compound; symmetry; method; bulk modulus by the RPA [GPa]; measured
ω-WB₂; -; the RPA on the bulk modulus (on r2SCAN's orbitals); 329; bulk modulus 349 GPa (powder, ultrasonic)
Mg₃GaN; #221; the RPA on the bulk modulus (on r2SCAN's orbitals); 79.4; -
Sc₂MgH₂; #139; the RPA on the bulk modulus (on r2SCAN's orbitals); 65.2; -
AlWO4; C2/m; the RPA on the bulk modulus (on r2SCAN's orbitals); 261; -
Hf₄CN₃; #166; the RPA on the bulk modulus (on r2SCAN's orbitals); 280; -
Nb₃Mo₂; #139; the RPA on the bulk modulus (on r2SCAN's orbitals); 212; -
beta-WB; -; the RPA on the bulk modulus (on r2SCAN's orbitals); 356; WB (I41/amd): bulk modulus 381 GPa (powder, radial X-ray diffraction in a diamond anvil cell to 36 GPa)
Ag₂HgSiS₄; #121; the RPA on the bulk modulus (on r2SCAN's orbitals); 66.6; -
Ba₂SrWO₆; #12; the RPA on the bulk modulus (on r2SCAN's orbitals); 116; -
Ti₃CO₂; #70; the RPA on the bulk modulus (on r2SCAN's orbitals); 239; -
TaVP; #62; the RPA on the bulk modulus (on r2SCAN's orbitals); 231; -
chalcopyrite AgGaSe2; I-42d; the RPA on the bulk modulus (on r2SCAN's orbitals); 60; bulk modulus 59.8 GPa (chalcopyrite)